Simulation summary

## lithium perrhenate in R-3m
GGA-PBE results
calculated band gap: 4.34 eV

## La2Y4O9 in C2/m
HSE06 results
calculated band gap: 4.96 eV

## sulfur trioxide in Cc
HSE06 results
calculated band gap: 7.16 eV

## beta-N2SZr2
HSE06 results
calculated band gap: 1.43 eV
experiment: N2SZr2 (P63/mmc): optical gap = 2.9 eV (film, nanostructure, 99 nm, ellipsometry)